Calculated properties

Calculations on CsNa₂BO₃ (space group Pmmn, No. 59) with PBE yield a D_calc of 3.76 g cm⁻³, an E_hull (compound itself excluded from the hull) of -8 meV atom⁻¹ and an E_coh of 4.57 eV atom⁻¹. Calculations on Cd₃GaSb₃ (space group P2₁, No. 4) with r2SCAN+rVV10 yield an E_f of -0.04 eV atom⁻¹. With r2SCAN+rVV10, we obtain for Li₂PbGeS₄ (space group I4̄2m, No. 121) a D_calc of 4.25 g cm⁻³, an E_hull (compound itself excluded from the hull) of -20 meV atom⁻¹ and an E_coh of 3.80 eV atom⁻¹. Measurements on it find a density of 4.244 g/cm³ (tetragonal, 173 K, calculated from X-ray cell). With PBE, we obtain for scandium fluoride (ScF₃) (space group Fd3̄m, No. 227) an E_f of -3.94 eV atom⁻¹. Experiment gives ScF3 (Pm-3m) a formation enthalpy of -389.4 kcal/mol (298 K). With r2SCAN, we obtain for LaMn4Sb12 (space group Im-3) a magnetization M of 0.00 μB/atom. Calculations on Li₂VF₆ (space group P4₂/mnm, No. 136) with r2SCAN+U (remark: the magnetic order is undecided) yield a largest site-resolved magnetic moment of 0.78 μB, a saturation magnetization of 0.13 T and an energy change from FM to the most stable non-FM ordering of 0.0 meV per magnetic atom. Calculations on TiNbV4 (space group F-43m) with PBE yield a V/N of 15.1 A^3/atom. Calculations on YHfF₇ (space group Cmcm, No. 63) with TASK yield a computed direct–fundamental bandgap difference (TASK) of 0.00 eV. With r2SCAN, we obtain for Li₆MgSn₂ (space group P3̄m1, No. 164) a D_calc of 3.13 g cm⁻³, an E_coh of 2.35 eV atom⁻¹ and a DOS at E_F of 0.13 per eV per atom. Calculations on Ag₂MnHfSe₄ (space group I4̄2m, No. 121) with PBE yield an E_f of -0.54 eV atom⁻¹. Calculations on cadmium metaarsenate (CdAs₂O₆) (space group P3̄1m, No. 162) with PBE yield a V/N of 11.6 A^3/atom. Experimentally, it has a volume of 10.91 Å³/atom (293 K, diffraction). With r2SCAN+U, we obtain for Cs₂NiF₅ (space group P4/mmm, No. 123) a D_calc of 4.17 g cm⁻³ and an E_hull (compound itself excluded from the hull) of -16 meV atom⁻¹. Calculations on Sr₂AsI (space group R3̄m, No. 166) with a fit to the RPA's screening (on r2SCAN's bands) yield a screening parameter μ of 1.15 Å⁻¹. Calculations on DyAuSi (space group P63mc) with r2SCAN yield a D_calc of 10.49 g cm⁻³, an E_hull (compound itself excluded from the hull) of -19 meV atom⁻¹ and a DOS at E_F of 0.40 per eV per atom. Calculations on KV2O4 (space group C2/m) with r2SCAN yield a D_calc of 3.64 g cm⁻³, an E_hull (compound itself excluded from the hull) of 44 meV atom⁻¹, an E_coh of 5.60 eV atom⁻¹ and a DOS at E_F of 0.22 per eV per atom. Calculations on Rb₂NiI₄ (space group I4̄2m, No. 121) with the learned potential PET-OMATPES, at its own relaxed structure and not DFT's yield a MLIP-relaxed volume of 44.35 A^3/atom, a MLFF-predicted E_form after MLFF relaxation of -1.091 eV atom⁻¹ and a machine-learned force field energy above the hull of competing phases at MLFF-optimised geometries of 78 meV atom⁻¹.